DFT results

B3LYP gives Ba6Se3TeS2 [C2/m] (-3% biaxial strain in the (001) plane) a computed direct band gap of 2.970 eV.
DFT-r2SCAN predicts that Ta2V4CN2 [C2] has a mean density of states in a window of roughly ±0.2 eV centred on E_F of 0.431 states/eV per atom.
DFT-PBEsol gives MnCo [Pmma] (at 4 GPa) (remark: without LO-TO splitting) a top zone-centre optical mode of 332 cm^-1.
SOGGA gives In3BN4 [P-43m] a mean density of states in a window of roughly ±0.2 eV centred on E_F of 0.045 states/eV per atom, a shear modulus (VRH average) of 78.81 GPa, a Young's modulus (Voigt–Reuss–Hill average) of 205.7 GPa, a C11 of 246.2 GPa, a C12 of 140.8 GPa and a C44 of 103.2 GPa.
DFT-PBEsol predicts that LaYGaIn [F-43m] has a mean density of states in a window of roughly ±0.2 eV centred on E_F of 0.528 states/eV per atom, an average Fermi velocity of 4.201 10⁵ m/s, a shear modulus (VRH average) of 29.79 GPa, a Young's modulus (Voigt–Reuss–Hill average) of 76.96 GPa, a C11 of 80.39 GPa and a C12 of 52.16 GPa.
PET-OMat-S (machine-learned potential) predicts that In2BC2 [I4/mmm] (remark: without LO-TO splitting) has a top zone-centre optical mode of 1447 cm^-1.
DFT-r2SCAN gives Cs5HBr3F [Cm] a volume of 41.0 Å³ per atom.
MACE-MPA-0 (machine-learned potential) predicts that cubic double perovskite Sr2MnWO6 [Fm-3m] has a highest Γ-point phonon frequency of the simulation cell of 814.4 cm^-1.
DFT-PBEsol predicts that Na2Pd3O4 [Immm] (-2% uniaxial strain along [001]) has a lowest optical-branch frequency at the BZ center (negative for an imaginary mode) of 78.11 cm^-1.
DFT-r2SCAN gives MnGa [Cmcm] (+2.4% shear strain between [100] and [010]) a mean density of states in a window of roughly ±0.2 eV centred on E_F of 0.539 states/eV per atom, an average Fermi velocity of 5.177 10⁵ m/s, a spin polarisation of the electronic states near the Fermi level of -47.05 %, a maximum atom-resolved spin moment of 3.565 μB, an energy relative to the unstrained structure of 0.925 meV atom⁻¹ and a τ of 0.832 GPa.
DFT-r2SCAN predicts that GaAlN2 [R3m] (+1% uniaxial strain along [11-20]) has a mean transverse strain ε_trans of -0.244 %.
DFT-PBEsol predicts that Mg5ZnO6 [Amm2] has a lowest optical-branch frequency at the BZ center (negative for an imaginary mode) of 76.80 cm^-1, an average κ_L at 300 K of 25.69 W m-1 K-1 and an orientation-averaged phonon thermal conductivity at 300 K for isotopically pure material of 26.58 W m-1 K-1.
DFT (LDA) predicts that PbYAgS2Se [Cmcm] (remark: doubtful: it includes the strain energy of another functional's geometry) has a ΔE_f of -1.05 eV/atom.
DD-RSH-CAM predicts that NaLiIn2Se4 [I-4] has a computed direct band gap of 3.096 eV.
DFT-r2SCAN gives SrCu [R-3m] (-1% uniaxial strain along [0001]) a mean transverse strain ε_trans of 0.135 %.
PET-MAD-S 1.6 (machine-learned potential) gives InAl2PN2 [P3m1] (remark: without LO-TO splitting) a top zone-centre optical mode of 761 cm^-1.
mBJ predicts that Al4PAsSb2 [Amm2] has a CBM effective mass of 0.25 m_e.
PBEsol+SOC predicts that VReS3Te [P3m1] has a mean density of states in a window of roughly ±0.2 eV centred on E_F of 0.759 states/eV per atom.
DFT (LDA) predicts that Mg2PbSnS4 [P2/m] has a computed VBM–CBM gap of 0.48 eV.
DFT-HSE06 gives IrPtSn4 [P4/mmm] a volume of 21.8 Å³ per atom.
MACE-MPA-0 (machine-learned potential) predicts that MgHg3RhNi [C2/m] (at 8 GPa) has a volume of 19.1 Å³ per atom.
mBEEF predicts that Sc2RuIn [P4/mmm] (at 4.5 GPa) has a computed VBM–CBM gap of 0.00 eV.
r2SCAN+D3(BJ) predicts that Sc2Pd3Sn2 [R3m] has a ΔE_f of -0.92 eV/atom.
DFT (LDA) predicts that Ti6O [P-31m] has a volume of 14.4 Å³ per atom. Experimentally, it has a volume of 15.43 Å³/atom (diffraction).